Simulation summary

* Zr₂InC MAX phase (P6₃/mmc): DFT (PBEsol) bulk elastic modulus 129 GPa [experiment: bulk modulus = 127 GPa (211 MAX phase, hexagonal, powder, high-pressure XRD in DAC)]